Computed values

TaNi2Te3, Mn substituting for Ni (9-fold site) in a sheet, 1 in 12 | r2SCAN | energy of substitution: 0.47 eV
Ba4GeTeI2 in P2/m, No. 10 | r2SCAN | a-axis lattice constant: 8.691 Å | length of lattice vector b: 4.979 Å | lattice parameter c: 8.792 Å
TiCuAgF8 in P3m1, No. 156 | mBEEF (remark: doubtful: the cell and its end members may not have kept one structure) | excess enthalpy over a mechanical mixture of P-3m1 TiAg2F8 and P-3m1 TiCu2F8: 13.93 meV per atom
NbIr2Cu, (100)-oriented slab, ~8 Å slab cut parallel to {110} of the tetragonal parent structure, with Pd occupying the outermost Cu sites | TM (remark: doubtful) | N(E) within ~0.2 eV of E_F: 0.726 states/eV per atom
WTi2SiC4 in P3m1, No. 156, (11-20) slab, 8.1 Å thick film | PBEsol (remark: doubtful: the cell isn't fully relaxed) | electron work function: 4.15 eV
gamma-H4NBr in P4/nmm, sheet, 1 layer | rev-vdW-DF2 | formation enthalpy: -0.53 eV/atom
Fe2CoSnN in P4/mmm, No. 123 | HSE06 | N(E) within ~0.4 eV of E_F: 0.212 states/eV per atom | spin polarization near E_F: -13.11 % | maximum spin magnetic moment on a single atom: 2.654 μ_B
Hf5S6Se4 in C2/m, No. 12, 2D sheet, 1L | optB88-vdW | electron affinity: 5.22 eV
MgCd2S3, (10-10)-oriented slab, parent-cubic {211} orientation, thickness of about 10 Å, with replacement of the outermost cadmium by manganese | r2SCAN | ionisation energy: 5.40 eV
Pb4SeTe2S in Cmmm, No. 65 | MS2 (remark: doubtful: it includes the strain energy of another functional's geometry) | excess enthalpy over a mechanical mixture of Cmmm Pb4SeTe3 and Cmmm Pb4SeS3: 46.76 meV per atom
Fe4Co4Pt in Imm2, No. 44 | PBEsol | formation enthalpy: 0.02 eV/atom
CoCuInBi in Pmc21, No. 26, (110) slab, 9.7 Å thick film | r2SCAN (remark: doubtful) | N(E) within ~0.2 eV of E_F: 0.684 states/eV per atom
CdHg5S2Se2Te2 in C2, No. 5 | PBEsol (remark: doubtful: it relaxed to a cell whose proportions differ from the given one's by over 8%) | volume per atom: 29.4 Å³/atom
Ta2Al in I41/amd, No. 141 | r2SCAN | N(E) within ~0.4 eV of E_F: 0.477 states/eV per atom
CsPb2Cl5 in Immm, No. 71, (100) slab, 10.8 Å thick film | HSEsol | computed E_g: 4.06 eV [experimental value: CsPb2Cl5 (I4/mcm): optical gap = 4.27 eV (from a direct Tauc plot, at an unstated temperature, by optical absorption, on a thin single-crystal plate)]
TiV3O8 in Pm, No. 6, Cr_V center (site 1 of 3), substitution level 1/6 | PBEsol | N(E) within ~0.4 eV of E_F: 0.326 states/eV per atom | spin polarization near E_F: 63.80 % | total spin moment per cell: 7 μ_B | maximum spin magnetic moment on a single atom: 2.120 μ_B
Ir8In in I4/mmm, No. 139, Ni_Ir center (next to 2 In and 10 Ir), substitution level 1/24 | PBEsol | N(E) within ~0.4 eV of E_F: 1.143 states/eV per atom
TaPtSe2Te2 in Pm, No. 6, 2D sheet, 1L | optB88-vdW | energy of cleavage: 0.39 J/m2
Au3Cu2 in C2/m, No. 12, (001) slab, 4.5 Å thick film | HSE06 | computed E_g: 0.00 eV
RhPt2Ni2Al5 in P4/mmm, No. 123 | r2SCAN | formation enthalpy: -0.89 eV/atom
Pt5Ge in C2/m, (110) surface, 4.5 Å film | r2SCAN | electron work function: 5.45 eV
BaHOBr in Pnma, No. 62, (010) slab, 4.3 Å thick film | HLE17 | computed minimum direct energy gap: 5.550 eV
zircon-type YbVO4, Ti_Yb center, substitution level 1/6 | PBEsol | a-axis lattice constant: 6.938 Å | lattice parameter c: 6.130 Å | mean dopant–neighbour distance over the 8 closest atoms: 2.196 Å | relative variation of the volume per atom: -2.288 %
WAlO4 in Cmmm, No. 65, Lu_W center, 25% Lu substitution | rev-vdW-DF2 | N(E) within ~0.4 eV of E_F: 0.135 states/eV per atom
Ca4MgGa3 in P4/mmm, No. 123, neutral V_Ga center (site 3 of 3), 32 atoms per supercell, pure elements as reference | r2SCAN | energy of formation: 1.00 eV
Cd5ZnS2Se4 in Cm, No. 8, Sb_Se center (site 3 of 4), substitution level 1/12 | BEEF-vdW (remark: doubtful: it includes the strain energy of another functional's geometry) | energy of substitution: 2.30 eV
In5NP2As2 in Cm, No. 8, neutral In_i center, 30 atoms per supercell, pure elements as reference | HSE06 (remark: doubtful: it includes the strain energy of another functional's geometry) | energy of formation: 2.47 eV
Y2PtN2 in I4/mmm, neutral Pt-on-Y antisite, 25-atom cell, from the pure elements | HSE06 (remark: doubtful: it includes the strain energy of another functional's geometry) | energy of formation: 6.92 eV
V5Cr in Cmmm, No. 65, Mn_V center (site 2 of 3), 20% Mn substitution | LDA | N(E) within ~0.4 eV of E_F: 0.935 states/eV per atom
EuH2C2O6 in Amm2, No. 38, B_C center (site 1 of 3), substitution level 1/8 | r2SCAN | energy of substitution: -2.10 eV
LaScGa2 in Fm-3m, neutral H interstitial, 32-atom cell | r2SCAN | maximum atomic displacement in the host lattice: 0.208 Å
HgZn4STe4 in R3m, No. 160, (11-20) slab, 4.3 Å thick film | r²SCAN+rVV10 | electron affinity: 3.21 eV